Simulation summary

gold(III) chloride (P2<sub>1</sub>/c, monoclinic), at 2 GPa by r²SCAN+D3(BJ) => unit-cell parameter a 6.177 Å, b-axis length 10.66 Å, c-axis length 6.019 Å, crystal density 5.408 g/cm³, nearest-neighbor distance averaged over all atoms 2.281 Å, shortest Cl–neighbor distance in the first coordination shell 2.258 Å [experiment: AuCl3 (P21/c): a = 6.57, b = 11.04, c = 6.44 Å (X-ray cell quoted from Acta Cryst. 11, on the paper's own axes); AuCl3 (P21/c) at ambient pressure: density 4.67 g/cm³]
PdAuSn<sub>6</sub> intermetallic (R-3, rhombohedral) by r2SCAN => unit-cell parameter a 6.619 Å, c-axis length 15.71 Å, crystal density 8.488 g/cm³, nearest-neighbor distance averaged over all atoms 2.699 Å
carbon disulfide (P4<sub>2</sub>/mnm, tetragonal), at 4 GPa by HSE06+D3 => unit-cell parameter a 4.769 Å, c-axis length 5.505 Å, crystal density 2.020 g/cm³, nearest-neighbor distance averaged over all atoms 1.535 Å, shortest C–neighbor distance in the first coordination shell 1.535 Å, maximum distance from C to its first-shell neighbors 1.535 Å [experiment: CS2 (phase not stated) at ambient pressure: density 1.5539 g/cm³ (157.5 K)]
In<sub>3</sub>Ga<sub>4</sub>P<sub>3</sub>As<sub>4</sub> (R3m, rhombohedral) by r2SCAN => unit-cell parameter a 4.076 Å, c-axis length 70.27 Å, crystal density 5.007 g/cm³, nearest-neighbor distance averaged over all atoms 2.469 Å
LaIrSiP (P4/nmm, tetragonal) by r2SCAN => unit-cell parameter a 4.149 Å, c-axis length 9.307 Å, crystal density 8.089 g/cm³, nearest-neighbor distance averaged over all atoms 2.463 Å
W<sub>6</sub>Si<sub>3</sub>C<sub>2</sub>N (P2, monoclinic), +1% biaxial strain in the (001) plane by r2SCAN => unit-cell parameter a 4.160 Å, b-axis length 6.199 Å, c-axis length 6.333 Å, crystal density 12.88 g/cm³, nearest-neighbor distance averaged over all atoms 2.276 Å, shortest C–neighbor distance in the first coordination shell 2.173 Å
LuCu2O4 (I41/a), -1% uniaxial strain along [001] by r2SCAN => unit-cell parameter a 5.595 Å, c-axis length 9.414 Å, crystal density 8.251 g/cm³, nearest-neighbor distance averaged over all atoms 1.940 Å, shortest O–neighbor distance in the first coordination shell 1.875 Å, maximum distance from O to its first-shell neighbors 1.888 Å
W<sub>2</sub>Pt<sub>4</sub>Ni<sub>3</sub> intermetallic (C2/m, monoclinic), -2.4% uniaxial strain along [100] by r2SCAN => unit-cell parameter a 8.405 Å, b-axis length 3.832 Å, c-axis length 7.987 Å, crystal density 17.97 g/cm³, nearest-neighbor distance averaged over all atoms 2.583 Å, shortest Pt–neighbor distance in the first coordination shell 2.560 Å
NiPdIn2 (Pmm2), -1% biaxial strain in the (001) plane by r2SCAN => unit-cell parameter a 3.182 Å, b-axis length 4.473 Å, c-axis length 13.63 Å, crystal density 10.13 g/cm³, nearest-neighbor distance averaged over all atoms 2.719 Å, shortest Ni–neighbor distance in the first coordination shell 2.672 Å
Cs2GeBr3Cl2I (Cm) by PBEsol => unit-cell parameter a 10.44 Å, b-axis length 10.83 Å, c-axis length 7.499 Å, crystal density 4.202 g/cm³, nearest-neighbor distance averaged over all atoms 2.736 Å, β (conventional cell) 133.7 degrees
ordered Sr<sub>0.5</sub>Ca<sub>0.5</sub>Y<sub>2</sub>O<sub>4</sub> (Amm2, orthorhombic), +2.4% biaxial strain in the (001) plane by r2SCAN => unit-cell parameter a 11.27 Å, b-axis length 3.413 Å, c-axis length 10.89 Å, crystal density 4.849 g/cm³, nearest-neighbor distance averaged over all atoms 2.284 Å, shortest Ca–neighbor distance in the first coordination shell 2.319 Å
zirconium titanium palladium silicide (ZrTi<sub>2</sub>PdSi<sub>4</sub>) (Pm, monoclinic) by r2SCAN => unit-cell parameter a 5.173 Å, b-axis length 3.699 Å, c-axis length 6.533 Å, crystal density 5.409 g/cm³, nearest-neighbor distance averaged over all atoms 2.531 Å, β (conventional cell) 94.84 degrees